Computed values

* C1 Ge4 Si1 Sn2 (space group Fmm2), under uniaxial strain of +1.6% in the [001] direction: SevenNet-0 (machine-learned potential) (remark: doubtful: it relaxed to a cell whose proportions differ from the given one's by over 8%; without LO-TO splitting) highest zone-center phonon frequency 529 cm-1
* Ba1 Bi2 O4 (space group C2/m), under biaxial strain of +2.4% in the (100) plane, other dimensions fixed: PET-OMAD-S+D3(BJ) (machine-learned potential) (remark: without LO-TO splitting) highest zone-center phonon frequency 632 cm-1
* B6Sb5P (space group P31m), +1.5% shear strain between [11-20] and [0001]: PBEsol (remark: without LO-TO splitting) highest zone-center phonon frequency 695 cm-1
* Co8 N1 (space group Fm-3m): MACE-MPA-0 (machine-learned potential) (remark: without LO-TO splitting) highest zone-center phonon frequency 519 cm-1
* Al1 Na1 Se2 (space group C2/c), +1.6% biaxial strain parallel to (001): PET-OMat-S+D3(BJ) (machine-learned potential) (remark: doubtful: it relaxed to a cell whose proportions differ from the given one's by over 8%; without LO-TO splitting) highest zone-center phonon frequency 409 cm-1
* KNaPH (space group P3m1): r²SCAN (remark: without LO-TO splitting) highest zone-center phonon frequency 2216 cm-1
* NbCuRhAl (space group P4mm): PBEsol (remark: without LO-TO splitting) highest zone-center phonon frequency 320 cm-1
* Hg2 Mg2 S1 Se3 (space group P3m1): HISS (remark: without LO-TO splitting) highest zone-center phonon frequency 356 cm-1
* Ge2 S1 Se2 Te1 (space group P3m1): r2SCAN+rVV10 (remark: without LO-TO splitting) highest zone-center phonon frequency 349 cm-1
* Pt3 S5 Te1 (space group Cm), under uniaxial strain of -1.5% in the [010] direction: r2SCAN+D3(BJ) (remark: without LO-TO splitting) highest zone-center phonon frequency 362 cm-1
* Bi2 O2 Te1 (space group I4/mmm), -0.8% biaxial strain parallel to (001): r²SCAN (remark: without LO-TO splitting) highest zone-center phonon frequency 404 cm-1
* C1 Ga1 Sc2 Ti1 (space group P4/mmm): HISS (remark: without LO-TO splitting) highest zone-center phonon frequency 648 cm-1
* WVC (space group P-3m1): PET-MAD-S 1.6 (machine-learned potential) (remark: without LO-TO splitting) highest zone-center phonon frequency 671 cm-1
* Al2PSb (space group R3m): PBEsol (remark: without LO-TO splitting) highest zone-center phonon frequency 414 cm-1
* Hf2 N3 Y1 (space group P-3m1): HSE06 (remark: without LO-TO splitting) highest zone-center phonon frequency 531 cm-1
* HfMoS3Te (space group P3m1), at 1 GPa: r2SCAN+D3(BJ) (remark: without LO-TO splitting) highest zone-center phonon frequency 439 cm-1
* Ba2 Ga1 Nb1 O6 (space group Fm-3m), +1.5% biaxial strain parallel to (111): r²SCAN (remark: without LO-TO splitting) highest zone-center phonon frequency 744 cm-1
* C2 Fe2 La1 (space group I4/mmm): LDA (remark: without LO-TO splitting) highest zone-center phonon frequency 630 cm-1
* Mg1 Ti2 Zr3 (space group P4/mmm): PBEsol (remark: without LO-TO splitting) highest zone-center phonon frequency 237 cm-1
* full-Heusler MnCo2Sn, +1.5% biaxial strain parallel to (001): PET-OMat-S (machine-learned potential) (remark: without LO-TO splitting) highest zone-center phonon frequency 235 cm-1
* stannite Cu2CdGeSe4: GAM (remark: without LO-TO splitting) highest zone-center phonon frequency 238 cm-1; vs measured: Cu2CdGeSe4 (Pmn21): highest zone-centre phonon 277 cm⁻¹ (powder, 295 K, micro-Raman)
* Nb1 O6 Ta2 W1 (space group R3): PBEsol (remark: without LO-TO splitting) highest zone-center phonon frequency 607 cm-1
* Co1 Ni2 Ru2 (space group Immm): PBEsol (remark: without LO-TO splitting) highest zone-center phonon frequency 256 cm-1
* Zn2Ge2P2SbAs (space group P1), +2.4% biaxial strain in the (001) plane, other dimensions held: r²SCAN (remark: without LO-TO splitting) highest zone-center phonon frequency 342 cm-1
* L10 VPt, +1.5% biaxial strain parallel to (100): HSE06 (remark: without LO-TO splitting) highest zone-center phonon frequency 221 cm-1
* PdAl (space group P213), +2% biaxial strain in the (001) plane: PET-MAD-S 1.6 (machine-learned potential) (remark: without LO-TO splitting) highest zone-center phonon frequency 316 cm-1
* Ge1 O7 Sc2 Si1 (space group Cm), under biaxial strain of -2.25% in the (001) plane, other dimensions fixed: r²SCAN (remark: without LO-TO splitting) highest zone-center phonon frequency 1128 cm-1
* Hg1 Mn3 S2 Se2 (space group R3m): PBEsol (remark: not the ground state; without LO-TO splitting) highest zone-center phonon frequency 306 cm-1
* C4 Hf1 Mo1 Si2 (space group P3m1), +1% biaxial strain parallel to (0001): PBEsol (remark: without LO-TO splitting) highest zone-center phonon frequency 873 cm-1
* LiMgH3 (space group R3c), +1.5% shear strain between [11-20] and [1-100]: PBEsol (remark: without LO-TO splitting) highest zone-center phonon frequency 1374 cm-1
* La1 Na1 O1 S1 (space group P4/nmm): SevenNet-l3i5 (machine-learned potential) (remark: without LO-TO splitting) highest zone-center phonon frequency 470 cm-1
* chalcopyrite ZnGeN2: PBEsol (remark: without LO-TO splitting) highest zone-center phonon frequency 746 cm-1; vs measured: ZnGeN2 (Pna21): highest zone-centre phonon 785.9 cm⁻¹ (single crystal, polarized micro-Raman)